compound	symmetry	system	experimental value	method	remark	result
gallium(III) phosphide	-	on the lattice of InP	unstrained GaP (sphalerite, F-43m): Debye temperature 446 K	GFN1-xTB (tight binding)	-	longitudinal speed of sound in a polycrystal 4.628 km/s; transverse speed of sound in a polycrystal 2.991 km/s; elastic Debye temperature 327.1 K
Al3AsSb2	P3m1	-3% uniaxial strain along [11-20]	-	DFT-PBE	-	lattice constant a 4.277 Å; lattice constant c 21.25 Å; density 4.022 g/cm³; mean distance to the nearest neighbour 2.574 Å; shortest distance from As to its first shell of neighbours 2.497 Å; longest distance from As to its first shell of neighbours 2.582 Å
As2Ga4PSb	No. 25	-	-	DFT-PBEsol	-	shear modulus (Hill average) 41.13 GPa; Young's modulus (Hill average) 102.6 GPa; Poisson's ratio (Hill average) 0.247; Vickers hardness (empirical estimate) 6.210 GPa; longitudinal speed of sound in a polycrystal 4.870 km/s
MoO4Sn	No. 65	+0.5% biaxial strain in the (001) plane	-	DFT-PBE	-	lattice constant a 6.771 Å; lattice constant b 6.790 Å; lattice constant c 3.212 Å; density 6.268 g/cm³; mean distance to the nearest neighbour 2.053 Å; shortest distance from Sn to its first shell of neighbours 2.099 Å
O12Sc4Ti3	No. 148	-	-	DFT-PBE	-	hole mass (harmonic mean over directions) 1.010 m_e; shear modulus (Hill average) 98.14 GPa; Young's modulus (Hill average) 249.6 GPa; elastic constant C11 358.6 GPa; elastic constant C12 162.9 GPa
Cs2LaO8Ta2	No. 123	-0.8% uniaxial strain along [100]	-	MACE-MPA-0 (machine-learned potential)	-	energy relative to the unstrained cell 0.553 meV/atom; uniaxial stress, positive in tension -1.244 GPa
barium titanium oxide	No. 38	+3% uniaxial strain along [010], other dimensions held	unstrained BaTiO3 (tetragonal, P4mm): band gap 3.2 eV	AM05	-	calculated band gap 2.34 eV
HfZrGeTiO8	I-4	-	-	SevenNet-0 (machine-learned potential)	-	volume 10.8 Å³ per atom
manganese dichloride	No. 12	+2.4% biaxial strain in the (001) plane, other dimensions held	-	rev-vdW-DF2	-	mean distance to the nearest neighbour 2.545 Å; shortest distance from Cl to its first shell of neighbours 2.545 Å; longest distance from Cl to its first shell of neighbours 2.552 Å
cubic perovskite cesium manganese trifluoride	-	-	ordered moment 4.77 μB (for Mn, 10 K, neutron powder diffraction)	DFT-PBE	not the ground state	largest spin moment on one atom 4.452 μB
AlC2V	No. 156	+2% biaxial strain in the (0001) plane	-	DFT-PBEsol	-	density of states within about 0.2 eV of the Fermi level 0.290 states/eV per atom; mean in-plane stress, positive in tension 8.651 GPa
LiPdGa2	Fm-3m	+0.8% biaxial strain in the (001) plane	-	PET-MAD-S 1.6 (machine-learned potential)	-	lowest optical phonon at the zone centre (negative if imaginary) 135.7 cm⁻¹
Mo3S8W	No. 25	-	-	DFT (LDA)	-	hole mass (harmonic mean over directions) 0.695 m_e
cubic lead titanium oxide	-	-	C11 234 GPa (cubic paraelectric, 783 K), C44 62 GPa (cubic paraelectric, 783 K); PbTiO3 (P4mm): Young's modulus 81 GPa (298 K)	DFT-PBEsol	-	shear modulus (Hill average) 99.04 GPa; Young's modulus (Hill average) 253.2 GPa; elastic constant C11 318.7 GPa; elastic constant C12 126.0 GPa; elastic constant C44 100.9 GPa
GeMn2Si	No. 4	-	-	MACE-MPA-0 (machine-learned potential)	-	volume 12.6 Å³ per atom
AsIn5Sb4	No. 44	-	-	SevenNet-0+D3(BJ) (machine-learned potential)	-	formation energy -0.06 eV per atom
GePt2Si	No. 11	+2.25% shear strain between [010] and [001]	-	DFT (LDA)	-	density of states within about 0.2 eV of the Fermi level 0.268 states/eV per atom
thallous iodide	-	sheet, +0.5% biaxial strain in its plane	-	DFT (LDA)	-	hole mass (harmonic mean over directions) 0.258 m_e; energy relative to the unstrained cell 0.331 meV/atom; mean in-plane stress, positive in tension 0.185 N/m
Y3FeIr5	R-3	-	-	DFT-PBE	-	formation energy -0.44 eV per atom
calcium titanium silicate	No. 15	+4.5% biaxial strain in the (100) plane	unstrained CaTiSiO5 (titanite, C2/c): density 3.5 g/cm³	DFT-PBEsol	-	lattice constant a 6.535 Å; lattice constant b 9.093 Å; lattice constant c 7.369 Å; density 3.290 g/cm³; mean distance to the nearest neighbour 1.818 Å; shortest distance from O to its first shell of neighbours 1.660 Å
Mo2NbS8W	No. 25	-	-	GFN1-xTB (tight binding)	without LO-TO splitting	highest zone-center phonon 426 cm⁻¹
Ba2LaNbO6	No. 12	-	-	DFT-PBE	-	shortest distance from Ba to its first shell of neighbours 2.716 Å; longest distance from Ba to its first shell of neighbours 2.840 Å
In4ScSbAs5N	P3m1	-	-	DFT-r2SCAN	-	density of states within about 0.4 eV of the Fermi level 0.151 states/eV per atom
germanium monoselenide	-	sheet, +0.75% biaxial strain in its plane	-	DFT (LDA)	-	mean distance to the nearest neighbour 2.538 Å; height between the outermost atoms 2.830 Å; shortest distance from Se to its first shell of neighbours 2.538 Å; longest distance from Se to its first shell of neighbours 2.594 Å
FeNiPt	No. 156	-1.5% biaxial strain in the (0001) plane	-	DFT-PBE	-	density of states within about 0.2 eV of the Fermi level 0.835 states/eV per atom; mean Fermi velocity 4.155 10⁵ m/s; spin polarisation near the Fermi level -57.30 %; largest spin moment on one atom 2.796 μB; energy relative to the unstrained cell 7.899 meV/atom; mean in-plane stress, positive in tension -6.743 GPa
wurtzite AlP	P63mc	-	AlP (F-43m): smallest direct gap 3.62 eV	DFT-PBE	-	calculated smallest direct gap 2.425 eV
AsIn4P2Sb	No. 115	+0.75% biaxial strain in the (001) plane	-	MACE-MPA-0 (machine-learned potential)	-	volume 29.7 Å³ per atom
Cd3S2Te	No. 12	+0.75% shear strain between [010] and [100]	-	LAK	-	density of states within about 0.4 eV of the Fermi level 0.082 states/eV per atom
Ge5Si	No. 44	+0.5% biaxial strain in the (001) plane	-	Tersoff (force field)	-	lowest optical phonon at the zone centre (negative if imaginary) 133.3 cm⁻¹
HfS4Sn	No. 156	on the lattice of SnPtS4	-	PBE+D3(BJ)	-	calculated smallest direct gap 1.448 eV
Mo2S8SnZr	No. 3	-	-	GFN1-xTB (tight binding)	doubtful: it relaxed to a cell whose proportions differ from the given one's by over 8%	lowest optical phonon at the zone centre (negative if imaginary) -212.0 cm⁻¹
Ga3In5O12	No. 1	+2% biaxial strain in the (001) plane	-	DFT (LDA)	-	calculated smallest direct gap 0.836 eV